AlFeGe [P4_2/mmc], Ga atom occupying an Al lattice site (GaAl), x_Ga = 25% | TM | electronic density of states near the Fermi level (within about 0.4 eV): 0.659 states/eV per atom
In5Ti2Zr(100) [I4/mmm], 6.4 Å thin film | DFT-PBEsol | electronic density of states near the Fermi level (within about 0.2 eV): 1.051 states/eV per atom
AgAsGa2Se2 [I-4m2], Ge atom occupying a Ga lattice site (GeGa), 1 out of 10 | DFT (LDA) (remark: doubtful: it includes the strain energy of another functional's geometry) | substitutional energy: 1.36 eV
CsRbPb2Bi2 [Imm2] | DFT-HSE06 | unit cell dimension a: 7.099 angstrom | b lattice parameter: 7.311 angstrom | lattice parameter c: 10.19 angstrom | ρ_calc: 6.598 g/cm3 | average nearest-neighbor distance ⟨dNN⟩: 3.432 angstrom | closest atom–atom distance: 3.025 angstrom
O4TaTi [P2_1/c], neutral Ta on the Ti site (TaTi), 36-atom supercell | DFT-HSE06 (remark: doubtful: the run may have ended in a false, metastable or unconverged electronic or spin state) | electronic density of states near the Fermi level (within about 0.4 eV): 0.139 states/eV per atom | electron spin polarization in an energy window around EF: 47.70 % | largest atomic spin magnetic moment: 0.772 μB
Y4SnPTe2 [P2/m], neutral P-on-Te antisite (site 2 of 2), 32-atom cell, from the pure elements | DFT-r2SCAN | energy of formation: -0.22 eV
AlGa5N3Sb3(010) [Cm], 5.6 Å thin film | DFT-r2SCAN | E_surf: 0.54 J/m²
As2Ge [Pbam], freestanding sheet, 1L | HSE06+D3(BJ) | VBM depth below vacuum: 5.55 eV
C2SiTi(100) [P-4m2], 7.9 Å thin film | DFT-r2SCAN | E_surf: 2.15 J/m²
Au3SbBi2, (100) film, about 14 Å thick ({11-20} on the underlying hexagonal axes), with Pb for the outermost Bi | HISS (remark: doubtful: this k-mesh is coarse for a metal) | workfunction: 4.03 eV
Ir2LaTi2 [I4/mmm], neutral La-site vacancy (VLa), 25-atom supercell, elemental reference states | MACE-MPA-0 (machine-learned potential) | energy of formation: 3.25 eV
Ag2S3Si(100) [Cmc2_1], 11.4 Å thin film | DFT-r2SCAN | computed smallest direct gap: 2.280 eV
CoFe3Mn(110) [Imm2], 7.9 Å thin film | DFT-HSE06 | net magnetic moment μ: 2.44 μ_B/atom
La4GeP2 [Cmcm], (010) surface, 13.7 Å film | DFT-PBEsol | computed energy gap: 0.00 eV
In7Sn2 [P-31m], Pb atom occupying a Sn lattice site (PbSn), 1 out of 6 | r2SCAN+SOC | electronic density of states near the Fermi level (within about 0.4 eV): 0.461 states/eV per atom
NdRu2Ge2 [I4/mmm], (100) surface, 8.4 Å film | vdW-DF2 (remark: doubtful: it includes the strain energy of another functional's geometry) | E_surf: 1.40 J/m²
NbRu2Fe [P4/mmm], neutral Ru vacancy, 32-atom cell | DFT-r2SCAN | mean radial shift ⟨Δr⟩ of the defect's first neighbours (negative if inward): -0.040 angstrom | largest displacement of a host atom: 0.088 angstrom
Ni3Pd5 [P4/mmm], Co atom occupying a Ni lattice site (CoNi) (site 2 of 2), x_Co = 16.7% | DFT-r2SCAN | unit cell dimension a: 2.735 angstrom | ⟨d⟩ from the doped site to its 12 NNs: 2.648 angstrom | atomic volume change ΔΩ/Ω0: 0.377 %
AuBiSr [P-6m2] | DFT-PBEsol | V/N: 29.7 A^3/atom [measured: AuBiSr (P63/mmc): volume = 28.80 Å³/atom (diffraction)]
Au2MnZn [Fm-3m] | WC | net magnetic moment μ: 1.00 μ_B/atom [measured: Au2MnZn (B2, Pm-3m): saturation moment per atom = 1.15 μB]
Pb2CdSeTe2 [C2/m], (110) surface, 8.3 Å film | WC (remark: doubtful: it includes the strain energy of another functional's geometry) | E_surf: 0.32 J/m²
Hf5N4 [R-3m], Ta atom occupying a Hf lattice site (TaHf) (site 1 of 3), 1 out of 20 | r2SCAN+SOC (remark: doubtful: the average over energy may be far from the value at the Fermi level itself, and can even change the other way) | electronic density of states near the Fermi level (within about 0.4 eV): 0.401 states/eV per atom
BaFeP2Rh [I-4m2], neutral Fe on the Rh site (FeRh), 25-atom supercell, elemental reference states | r2SCAN+rVV10 (remark: doubtful: it includes the strain energy of another functional's geometry) | energy of formation: 0.71 eV
Pd, Nb on a lattice site (NbPd), 1 out of 27 | r2SCAN+SOC | substitutional energy: -3.00 eV
Ba2Bi2Zn [Ibam] | DFT (LDA) (remark: doubtful: it includes the strain energy of another functional's geometry) | heat of formation: -0.79 eV/atom
F6Na2Zr [P-31m], neutral interstitial Ar (Ar_{i}), 27-atom supercell | DFT (LDA) | computed widest band gap in the vicinity of the Fermi level: 6.497 eV | computed occupied-unoccupied gap: 6.497 eV
HgSSe2Zn2(100) [I-4m2], 8.0 Å thin film | DFT-HSE06 | VBM depth below vacuum: 5.92 eV
MoPt2Se5Te [Cm] | r2SCAN+rVV10 | mean nearest-neighbour (NN) distance of selenium for a coordination number of 3: 2.544 angstrom
ZrWMo2S8 [P-6m2], Re substituting for Mo, 1 in 6 | vdW-DF-cx (remark: doubtful: it includes the strain energy of another functional's geometry) | substitutional energy: 1.66 eV
NbNi2Al [P63/mmc], Ga substituting for Al, 1 in 8 | DFT-PBEsol | electronic density of states near the Fermi level (within about 0.4 eV): 0.575 states/eV per atom
BFS [P2_1/m], Se atom occupying a S lattice site (SeS), 1 out of 16 | r2SCANh | computed widest band gap in the vicinity of the Fermi level: 3.837 eV | computed occupied-unoccupied gap: 3.837 eV
AgGa2Rh2(100) [P4/mbm], 7.1 Å thin film | DFT-PBEsol | computed energy gap: 0.00 eV